Simulation summary

formula & space group & method & volume [Å³/atom] & experiment \\
\hline
TiNb3S6 & P6_322 & GGA-PBE & 18.2 & - \\
GdPd2Cd6 & R-3 & GGA-PBE & 21.2 & - \\
Na2Mg3Cl8 & R-3m & r²SCAN & 23.4 & - \\
K2(N3)Br & P4/mbm & r²SCAN & 21.4 & - \\
Fe4Ni4C & I4/mmm & r²SCAN & 10.7 & - \\
Li6OsO6 & R-3 & r²SCAN & 9.3 & - \\
Sr2InOsO6 & P2_1/c & r²SCAN & 13.1 & - \\
rhombohedral CsPbF3 & - & GGA-PBE & 23.3 & volume 21.84 Å³/atom (diffraction) \\
RbVWBr6 & P3m1 & r2SCAN+U+rVV10 & 33.3 & - \\
Fe4CoIr3 & Im-3m & r²SCAN & 13.2 & - \\
BaMn4SiP2 & P4/mmm & r²SCAN & 19.6 & - \\
Rb2AgP3S9 & P1 & HSEsol & 29.2 & - \\
Ta2RhB2 & P4/mbm & GGA-PBE & 12.0 & - \\
MgCr2Se4 & Fd-3m & r²SCAN & 22.0 & - \\
La3AgCd3Sn2 & P-62m & r²SCAN & 27.1 & - \\
Sr4Bi3 & I-43d & GGA-PBE & 38.1 & volume 36.81 Å³/atom (diffraction) \\